First-principles data

According to vdW-DF2, NaAgBr2 [P3m1, #156] has a ΔH_f of -1.32 eV per atom.
According to PET-OMAD-S (machine-learned potential), ZrNb2N3 [P-3m1, #164] has a ΔH_f of -1.44 eV per atom.
At the PBE+U level, LiCu3V2F12 [Cmmm, #65] shows a ΔH_f of -2.52 eV per atom.
At the MACE-MPA-0 (machine-learned potential) level, TaCrC2 [P-6m2, #187] shows a ΔH_f of -0.04 eV per atom.
At the PET-OMat-S (machine-learned potential) level, Lu2Pd2Sn [P4/mbm] shows a ΔH_f of -0.94 eV per atom.
According to GGA-PBEsol, MgAs2O6 [P-421m] has a ΔH_f of -1.55 eV per atom.
According to LDA, AlSb [I-4m2, #119] has a ΔH_f of 0.05 eV per atom. Measurements on AlSb (F-43m) find a formation enthalpy of -50.4 kJ/mol.
According to PBE+D3(BJ), Ga3AlP2Sb2 [Fmm2] (remark: doubtful: it includes the strain energy of another functional's geometry) has a ΔH_f of -0.21 eV per atom.
At the r2SCAN+D3(BJ)+SOC level, AlGa3P3As [Cm, #8] (remark: doubtful: it includes the strain energy of another functional's geometry) shows a ΔH_f of -0.55 eV per atom.
At the rev-vdW-DF2 level, CdSn3O4 [P4mm, #99] shows a ΔH_f of -1.30 eV per atom.
According to MACE-MPA-0 (machine-learned potential), Mg4ZnO5 [I4/mmm] has a ΔH_f of -2.55 eV per atom.
At the LDA level, Li2Hf2O5 [P4/mmm, #123] shows a ΔH_f of -3.15 eV per atom.
According to rSCAN, Hf2Ti2CN3 [Pmm2, #25] (remark: doubtful: it includes the strain energy of another functional's geometry) has a ΔH_f of -1.78 eV per atom.
According to PET-OMat-S (machine-learned potential), HfZrTa2Si4 [Pm, #6] has a ΔH_f of -0.66 eV per atom.
At the GGA-PBE level, GaSb [I-4m2, #119] shows a ΔH_f of 0.02 eV per atom. Experimentally, GaSb (F-43m) has a formation enthalpy of -41.9 kJ/mol.
According to rSCAN, SrAl2HfO6 [P4/mmm, #123] (remark: doubtful: it includes the strain energy of another functional's geometry) has a ΔH_f of -3.19 eV per atom.
According to PBE+D4, Au2BiSbSe4 [Cc] (remark: doubtful: it includes the strain energy of another functional's geometry) has a ΔH_f of -0.02 eV per atom.
At the LDA level, Cd2InAlO5 [P6_3/mmc, #194] (remark: doubtful: it includes the strain energy of another functional's geometry) shows a ΔH_f of -1.86 eV per atom.
At the GGA-PBE level, Ge2SnN4 [P2_1/m, #11] shows a ΔH_f of 0.15 eV per atom.
At the PET-MAD-S 1.6 (machine-learned potential) level, SnTiNb2S8 [P3m1] (remark: doubtful: it includes the strain energy of another functional's geometry) shows a ΔH_f of -1.07 eV per atom.
According to PET-OMAD-S (machine-learned potential), ScInGaN3 [P-3m1, #164] has a ΔH_f of -0.67 eV per atom.
At the r²SCAN level, SbGa3AlP5 [R3m] shows a ΔH_f of -0.30 eV per atom.
According to MACE-MPA-0+D3(BJ) (machine-learned potential), Al2TeO6 [Cmmm] has a ΔH_f of -2.33 eV per atom.
According to GGA-PBE, CoRuGeSi [Pmn2_1, #31] (remark: doubtful: it includes the strain energy of another functional's geometry) has a ΔH_f of -0.28 eV per atom.
At the PBE+U level, RbNa2FeO3 [Pnma, #62] shows a ΔH_f of -1.69 eV per atom.
At the LDA level, ZrGa2 [Fddd, #70] (remark: doubtful: it includes the strain energy of another functional's geometry) shows a ΔH_f of -0.35 eV per atom.
At the GGA-PBEsol level, Ce2GaSb4As [I4mm] shows a ΔH_f of -0.59 eV per atom.
According to rSCAN, W3MoSe4Te4 [Cm, #8] (remark: doubtful: it includes the strain energy of another functional's geometry) has a ΔH_f of -0.35 eV per atom.
According to PET-OMat-S (machine-learned potential), MnAu [R-3m, #166] (remark: not the ground state) has a ΔH_f of 0.09 eV per atom.
At the SevenNet-0 (machine-learned potential) level, Ce2InO2 [I4/mmm, #139] shows a ΔH_f of -2.45 eV per atom.
According to MACE-MPA-0 (machine-learned potential), Ag6MgO4 [P6_3mc, #186] has a ΔH_f of -0.46 eV per atom.
At the PBE+U level, GdCoSb [Pnma, #62] shows a ΔH_f of -0.63 eV per atom.